Computed values

| Formula | Symmetry | Case | experimental value | Functional | Remark | Highest zone-center phonon [cm⁻¹] |
|---|---|---|---|---|---|---|
| ordered Si0.5Ge0.5 | Cm, monoclinic | -0.8% biaxial strain in the (010) plane | Si0.5Ge0.5 (diamond-type random alloy, Fd-3m): highest zone-centre phonon = 490 cm⁻¹ (film, 300 K, Raman scattering) | GFN1-xTB (tight binding) | without LO-TO splitting | 434 |
| ordered Sn0.25Ge0.5Si0.25O2 | Cmm2, orthorhombic | - | - | PET-OMat-S (machine-learned potential) | without LO-TO splitting | 800 |
| YAlSc8Ga2N12 | C2/m | - | - | PET-OMat-S (machine-learned potential) | without LO-TO splitting | 642 |
| AlN | - | -2.4% biaxial strain in the (10-10) plane | AlN (F-43m): highest zone-centre phonon = 646 cm⁻¹ (film, infrared spectroscopic ellipsometry) | PBE | without LO-TO splitting | 736 |
| ordered AlP0.5As0.5 | R3m, rhombohedral | +1.5% biaxial strain in the (0001) plane | - | PBEsol | without LO-TO splitting | 412 |
| HfSiS | P4/nmm | - | - | optB88-vdW | without LO-TO splitting | 335 |
| GaAs | - | -3% biaxial strain in the (001) plane | unstrained GaAs (F-43m): highest zone-centre phonon = 267.5 cm⁻¹ (zone-centre TO phonon) | GFN1-xTB (tight binding) | without LO-TO splitting | 226 |
| CuInS2 | P63/mmc, hexagonal | - | CuInS2 (I-42d): highest zone-centre phonon = 328 cm⁻¹ (infrared spectroscopy) | PBEsol | without LO-TO splitting | 445 |
| hexagonal-diamond Ge | P63/mmc | +3.6% biaxial strain in the (0001) plane | unstrained Ge (4-layer polytype, P63/mmc): highest zone-centre phonon = 299 cm⁻¹ (powder, Raman) | LAK | without LO-TO splitting | 283 |
| ordered InTe0.25Se0.25S0.5 | P3m1, trigonal | - | - | PET-MAD-S 1.6+D3(BJ) (machine-learned potential) | without LO-TO splitting | 272 |
| YInN2 | P4/nmm, tetragonal | - | - | r2SCAN | without LO-TO splitting | 618 |
| elpasolite Cs2LiLaCl6 | - | - | - | PET-OMat-S (machine-learned potential) | without LO-TO splitting | 264 |